Computed values

Within PBEsol, CaO₆PbSrTi [#82] is found to have a calculated band gap of 1.81 eV.

Within PBE+D3(BJ), a neutral Sb vacancy in Sb2Te3 [R-3m] (35-atom cell) is found to have a mean outward shift of the defect site's first shell of neighbours of -0.051 Å and a largest shift of a host atom of 0.143 Å.

Within r²SCAN, NO₂SrTa [#26] (remark: doubtful: it includes the strain energy of another functional's geometry) is found to have a formation energy of -2.68 eV/atom.

Within HSE06, Bi₂FeO₆Sc [#146] (remark: not the ground state) is found to have a calculated band gap of 3.35 eV.

Within PBEsol, CrFe₂ [#164] is found to have a lattice constant a of 3.958 Å, a lattice constant c of 2.401 Å, a density of 8.347 g/cm³, a mean distance to the nearest neighbour of 2.401 Å and a shortest distance between two atoms of 2.401 Å.

The (010) surface plane of Ge₂NiPd [#26] (slab thickness = 6.0 Å) was studied in PBEsol, where its work function equals 4.34 eV.

The (110) surface plane of face-centered cubic Pd (slab thickness = 5.5 Å) was studied in r²SCAN, where its density of states within about 0.2 eV of the Fermi level equals 2.072 states/eV per atom.

Experimentally, Ba2N (R-3m) has a volume of 35.03 Å³/atom (293 K, diffraction). Within rev-vdW-DF2, Ba2N [R-3m] is found to have a volume of 35.5 Å³/atom.

IrNi₂PtSi₄ [#6] was studied in LDA, where its density of states within about 0.4 eV of the Fermi level equals 0.263 states/eV per atom.

Within vdW-DF, a neutral O vacancy (next to 2 Ga and 1 In) in InGa2AlO6 [Cm] (30-atom cell, from the pure elements) (remark: doubtful: it includes the strain energy of another functional's geometry) is found to have a formation energy of 2.55 eV.

YGe2TaO8 [I-4] was studied in PBEsol, where its shear modulus (Hill average) equals 85.17 GPa, its Young's modulus (Hill average) equals 225.6 GPa, its elastic constant C11 equals 388.2 GPa, its elastic constant C12 equals 170.3 GPa, its elastic constant C13 equals 134.2 GPa and its elastic constant C33 equals 296.5 GPa.

Within PW91, a two-dimensional (2D) nanosheet of BiGeSbSe₄ [#160] (1L nanosheet) (remark: doubtful) is found to have an electron affinity of 5.02 eV.

Within r2SCAN+rVV10, AlCu [P4/mmm] is found to have a density of states within about 0.4 eV of the Fermi level of 0.276 states/eV per atom.

The (112̄0) surface plane of NTiW [#156] (slab thickness = 4.5 Å) was studied in PBE, where its surface energy equals 2.59 J/m2.

The (311) surface plane of face-centered cubic Rh (slab thickness = 6.8 Å) was studied in MEAM (force field), where its surface energy equals 2.95 J/m2.

Within PBEsol, the (010) surface plane of C₂CaMgN₄ [#12] (slab thickness = 3.4 Å) is found to have a surface energy of 0.46 J/m2.